Computed values

- SrSi2-type barium disilicide: GW (G0W0@r2SCAN) (remark: doubtful) calculated smallest direct gap 0.336 eV [expt.: BaSi2 (Pnma): smallest direct gap 1.39 eV (film, 500 nm, 295 K, direct absorption edge from photocurrent spectrum)]
- Ta6TiVCo4 [Amm2]: r²SCAN mean distance from V to its 15 nearest neighbours 2.929 Å
- Ti3Ir2Pd intermetallic [P4/mmm]: GGA-PBEsol lowest optical phonon at the zone centre (negative if imaginary) 71.40 cm⁻¹
- W2AlC (tungsten aluminum carbide) [P63/mmc], -2.25% biaxial strain in the (10-10) plane: mBEEF density of states within about 0.2 eV of the Fermi level 0.524 states/eV per atom, energy relative to the unstrained cell 18.45 meV/atom, mean in-plane stress, positive in tension -10.39 GPa
- HfNb2N (hafnium niobium nitride) [P4/nmm]: HSE12s volume 15.0 Å³/atom
- Zr3HfC2N2 [Pmmm]: r2SCAN+SOC density of states within about 0.2 eV of the Fermi level 0.228 states/eV per atom
- CaSiSeO6 [P312], on the lattice of CaGeSeO6: r²SCAN mean distance to the nearest neighbour 1.881 Å, mean distance from the Si site to its 6 nearest neighbours 1.813 Å
- Zr3Ru2NbN6 (zirconium ruthenium niobium nitride) [P3m1]: r²SCAN density 8.233 g/cm³, mean distance to the nearest neighbour 2.190 Å, lattice constant a 3.256 Å, lattice constant c 14.34 Å, mean distance from the Ru site to its 6 nearest neighbours 2.170 Å